DFT results

rhombohedral nickel platinum hydride NiPtH6 [R-3] / PBEsol / bulk modulus: 50 GPa
triclinic In2Si4O11 [P-1] / HSE06+D3(BJ) / mean atomic volume: 14.6 Å³ per atom
Cs2Cu2Cl2IBr [Amm2] / HSE06 / first-shell Cs bond distance (max.): 3.518 angstrom
cubic Cd-Y compound Cd2Y [Fd-3m] / MACE-MPA-0 (machine-learned potential) / lowest ω_opt(Γ) (< 0 if imaginary): 37.67 cm^-1
trigonal Al3AsSb2 [P3m1] / PBEsol / bulk modulus: 58 GPa
tetragonal Nb4CN2 [I-4m2] / HSE06 / E_f: -0.95 eV per atom
tetragonal SiGeS4 [I41/a] / LDA / mean atomic volume: 20.4 Å³ per atom
monoclinic HgAu2GeS2Te2 [C2] / optPBE-vdW / E_f: -0.13 eV per atom
CaCl2-type RuO2 / MACE-MPA-0 (machine-learned potential) / mean atomic volume: 11.0 Å³ per atom; vs experiment: RuO2 (P42/mnm): volume = 10.45 Å³/atom (diffraction)
tetragonal calcium carbide CaC2 [P42/mnm] / rev-vdW-DF2 / mean atomic volume: 17.0 Å³ per atom; vs experiment: CaC2 (P-1): volume = 16.32 Å³/atom (diffraction)
MgInAlO4 [R3m] / r2SCAN / lattice parameter along the a axis: 3.280 angstrom / c: 25.11 angstrom / ρ_calc: 4.900 g/cm^3 / mean nearest-neighbour distance: 1.939 angstrom / shortest O–neighbor distance in the first coordination shell: 1.851 angstrom / first-shell O bond distance (max.): 2.177 angstrom
trigonal NbHf2Se2Te4 [P3m1], +1.5% [11-20] uniaxial strain, lateral dimensions fixed / HSE12s / density of states within about 0.2 eV of the Fermi energy: 0.321 states/eV per atom
trigonal zirconium tin platinum selenide ZrSnPt3Se10 [P3m1], under an applied pressure of 3 GPa / HSE06+D3(BJ) / mean atomic volume: 20.1 Å³ per atom
Mg2HgZn2Se5 [I-4m2], at 0.5 GPa / PBEsol / calculated E_g (direct): 0.912 eV
HfTaC2 [P4/mmm] / PBEsol / bulk modulus: 301 GPa
1T-PtS2 [P-3m1], +3% biaxial strain in the (10-10) plane, other dimensions held / GFN1-xTB (tight binding) / calculated VBM–CBM gap: 0.00 eV; vs experiment: unstrained PtS2 (P-3m1): band gap = 0.7 eV (powder, quoted from Hulliger)